Computed values

| compound | space group | case | method | remark | result | expt. |
|---|---|---|---|---|---|---|
| rock-salt PbTe | Fm-3m | (001) surface, 12.9 Å film | HSE06@PBE | - | ionization potential 4.75 eV | PbTe (Fm-3m): ionisation energy = 5 eV (photoemission threshold) |
| NbWSe2Te2 | P-6m2 | Ta substituting for W, 1 in 4 | rev-vdW-DF2 | - | substitutional energy -0.65 eV | - |
| NbMoS2Se2 | P-6m2 | chlorine-for-sulfur substitution, 1-in-8 replacement | PBE+D3(BJ) | - | substitutional energy -0.65 eV | - |
| TiAg | P4/nmm | (100) surface, 4.3 Å film | LDA | - | electron work function 4.20 eV | - |
| W3Mo2(010) surface | Fmmm | t_film = 8.9 Å | r2SCAN | - | surface energy γ 3.33 J/m² | - |
| AlCu(11-20) surface | P-6m2 | t_film = 7.0 Å | LDA | - | surface energy γ 1.54 J/m² | - |
| β-cristobalite silicon dioxide(110) surface | I-42d | t_film = 8.8 Å | PBEsol | - | conduction band minimum below the vacuum level 4.47 eV | SiO2 (amorphous): electron affinity = 0.9 eV (298 K) |
| SnGe3(11-20) surface | P3m1 | H-capped slab of thickness 8.3 Å | PBEsol | - | conduction band minimum below the vacuum level 3.52 eV | - |
| NaBiSeTe(11-20) surface | R3m | t_film = 4.4 Å | PBE | - | surface energy γ 0.20 J/m² | - |
| AlBAsSb(11-20) surface | R3m | t_film = 3.9 Å | WC | - | conduction band minimum below the vacuum level 3.94 eV | - |
| zirconium trichloride | P63/mcm | tin-for-zirconium substitution, 1-in-6 replacement | PBE+D3(BJ) | doubtful: the average over energy may be far from the value at the Fermi level itself, and can even change the other way | density of states N(E) averaged over approximately EF ± 0.4 eV 0.101 states/eV per atom | - |
| ScAgGe | P-62m | - | PBE | - | density of states N(E) averaged over approximately EF ± 0.2 eV 0.182 states/eV per atom | - |
| magnesium tungsten oxide(110) surface | I41/amd | t_film = 4.8 Å | PBE0@PBE | - | calculated band gap Eg 5.96 eV | MgWO4 (P2/c): optical gap = 4.17 eV (at an unstated temperature, by ultraviolet–visible spectroscopy, on a sample made by solid-state reaction) |
| PtPBr | P3m1 | - | rev-vdW-DF2 | doubtful: the average over energy may be far from the value at the Fermi level itself, and can even change the other way | density of states N(E) averaged over approximately EF ± 0.4 eV 0.127 states/eV per atom | - |
| LaYTa2O8 | C2 | neutral Ta vacancy (site 2 of 2), 24-atom cell, from the pure elements | AM05 | doubtful: it includes the strain energy of another functional's geometry | defect formation energy 13.06 eV | - |
| Rh2CoNiAl4 | P4/mmm | neutral aluminum on the cobalt site, 32-atom cell, chemical potentials of the pure elements | r2SCAN | doubtful: it includes the strain energy of another functional's geometry | defect formation energy 1.44 eV | - |
| Ta3HfNbC5 | Cm | - | MACE-MPA-0 (machine-learned potential) | - | average volume per atom 12.0 Å^3/atom | - |
| YNbN2S(11-20) surface | P-6m2 | t_film = 3.6 Å | PBE | - | conduction band minimum below the vacuum level 4.77 eV | - |
| AuIn2Sn2(001) surface | C2/m | t_film = 19.1 Å | revPBE | doubtful: it includes the strain energy of another functional's geometry | surface energy γ 0.27 J/m² | - |
| KNi2Se2 | I4/mmm | - | PBEsol | - | average volume per atom 19.1 Å^3/atom | volume = 20.49 Å³/atom (300 K, diffraction) |
| Sc2O3 | R-3c | (10-11) surface, 6.6 Å film | PBEsol | - | surface energy γ 1.04 J/m² | - |
| MnAlO3 | P-1 | F substituting for O (site 2 of 3), 1 in 18 | HSEsol | doubtful | calculated maximum gap around the Fermi energy 2.215 eV | - |
| PtPdGeSi | P21/m | gallium-for-germanium substitution, 1-in-8 replacement | PBE | - | unit-cell parameter a 5.744 Å; lattice constant b 3.589 Å; c-axis length 6.196 Å; average distance from the impurity site to the 8 nearest atoms 2.707 Å; volume change per atom -0.333 % | - |
| SnSi2 | F222 | arsenic-for-silicon substitution (next to 4 Si), (110)-oriented, in-plane biaxial strain of +1.6%, 1 of 20 sites doped | PBEsol | - | unit-cell parameter a 5.737 Å; lattice constant b 5.892 Å; c-axis length 17.71 Å; average distance from the impurity site to the 4 nearest atoms 2.511 Å; volume change per atom 0.420 % | - |
| WSSe | P-3m1 | two-dimensional (2D) nanosheet, 2 ML | RPBE | - | ionization potential 5.53 eV | - |
| RhCuAl4 | I422 | neutral rhodium vacancy defect, 24 atoms per supercell | PBE | - | average outward displacement of the defect's nearest neighbors -0.051 Å; maximum host-atom displacement 0.138 Å | - |
| Ti3Co3GeSi2 | P-6 | - | PBEsol | - | enthalpy of formation -0.79 eV atom⁻¹ | - |
| ZrNbCN | P4/mmm | neutral nitrogen on the carbon site, 32 atoms per supercell | r2SCAN+rVV10 | - | density of states N(E) averaged over approximately EF ± 0.4 eV 0.365 states/eV per atom | - |
| NaCl-type thallium(I) bromide(001) surface | - | t_film = 10.2 Å | SevenNet-l3i5 (machine-learned potential) | - | surface energy γ 0.07 J/m² | - |
| BiSb3Te6 | Pm | two-dimensional (2D) nanosheet, 2 ML | PBE+D3(BJ) | - | effective mass of electrons 0.09 m0 | - |
| MgMnO3 | R-3 | - | PBEsol | - | largest single-site spin moment (m_max) 2.370 Bohr magnetons | ordered moment = 2.527 μB (for Mn, 3 K, powder neutron diffraction) |
| tungsten diselenide | - | phosphorus-for-selenium substitution in a sheet, 1-in-24 replacement | PBE | doubtful: the k-mesh, or the interpolation on it, may be too coarse | electron work function 5.11 eV | - |